Calculated properties

formula; symmetry; case; functional; remark; result; expt.
L12 SnPt3; Pm-3m; at p = 4 GPa; LDA; -; "DOS near E_F (about ±0.2 eV) 0.284 states/eV per atom; mean magnitude of the group velocity on the Fermi surface 3.252 10⁵ m/s"; -
V4CaSrO8; Imm2; -; PBE+U; -; cell volume per atom 14.8 A^3/atom; -
YbCa; Pmmn; -; PET-OMat-S (machine-learned potential); doubtful: it relaxed to a cell whose proportions differ from the given one's by over 8%; cell volume per atom 35.0 A^3/atom; -
LaBN2; P-1; +3% biaxial strain in the (010) plane; PBEsol; -; "longest La–neighbour distance in the first coordination sphere 3.025 angstrom; out-of-plane strain normal to (010) -2.577 %"; -
VCuOTe; P4/nmm; -; PBE+U; -; magnetization M 0.52 μB/atom; -
zinc-blende AlP; F-43m; -; r2SCAN; -; enthalpy of formation -0.75 eV per atom; formation enthalpy -166.5 kJ/mol (single crystal, 298 K)
PbSi4C4Sn; P3m1; -; PET-MAD-S 1.6 (machine-learned potential); -; cell volume per atom 14.8 A^3/atom; -
ZnS2; Pa-3; -; PBE; without LO-TO splitting; ω_max(Γ) 480 cm^-1; -
Bi2Te3 (bismuth telluride); -; 2D form; HSE06; -; CBM depth below vacuum 4.42 eV; -
Hf2Nb2C3N; R3m; on the lattice of Hf2Zr2C3N; LDA; -; "mean nearest-neighbour distance 2.282 angstrom; ⟨d⟩ from the Nb site to its 6 NNs 2.280 angstrom"; -
CrOBr; -; sheet, on the lattice of CrOCl; PBEsol; -; ionization potential (IP) 5.08 eV; -
PbSi5C3Ge3; P3m1; at p = 4 GPa; LDA; doubtful; DOS near E_F (about ±0.4 eV) 0.279 states/eV per atom; -
wurtzite indium phosphide; -; ε_[0001] = +4.5%, uniaxial; r2SCAN; -; calculated band-gap energy 0.69 eV; InP (P63mc): band gap 1.42 eV (nanostructure, 300 K, photoluminescence)
MgO (magnesium oxide); P4/mmm; -; LDA; -; cell volume per atom 14.9 A^3/atom; MgO (Fm-3m): volume 9.34 Å³/atom (diffraction)
hexagonal Ni2In; P63/mmc; -; r2SCAN; -; "theoretical density 9.413 g/cm^3; mean nearest-neighbour distance 2.508 angstrom; lattice parameter a 4.269 angstrom; c-axis length 5.190 angstrom; avg. 1NN shell distance (Ni site) 2.717 angstrom"; a = 4.265, c = 5.163 Å (diffraction)
LuAgSb4O12; P-1; -; PBEsol; -; calculated band-gap energy 0.00 eV; -
Ce2TeS; P4/mmm; (100) biaxial strain, ε = +1%; PBEsol; -; magnetization M 0.34 μB/atom; -
wurtzite gallium arsenide; -; -; MACE-MPA-0 (machine-learned potential); without LO-TO splitting; ω_max(Γ) 245 cm^-1; GaAs (P63mc): highest zone-centre phonon 267 cm⁻¹ (nanostructure, Raman scattering at room temperature)
RuCoSi4; R-3m; -; WC; -; DOS near E_F (about ±0.2 eV) 0.328 states/eV per atom; -
LiSiNO; Pca2_1; ε_[010] = -1.2%, uniaxial; PET-OMAD-S (machine-learned potential); -; cell volume per atom 9.7 A^3/atom; -
TiWRuAl2; I4mm; +1% uniaxial strain along [100]; r2SCAN; -; "DOS near E_F (about ±0.2 eV) 0.670 states/eV per atom; σ_uniaxial (tensile > 0) 0.954 GPa"; -
GaVO4 (gallium vanadate); P-42_1m; -; PBE0; -; calculated E_g^dir 2.888 eV; -
Ti3SnS8; P-4m2; -; HSE06; -; calculated band-gap energy 0.34 eV; -
SnHfSi2O8; I-4; -; SevenNet-0 (machine-learned potential); -; cell volume per atom 10.0 A^3/atom; -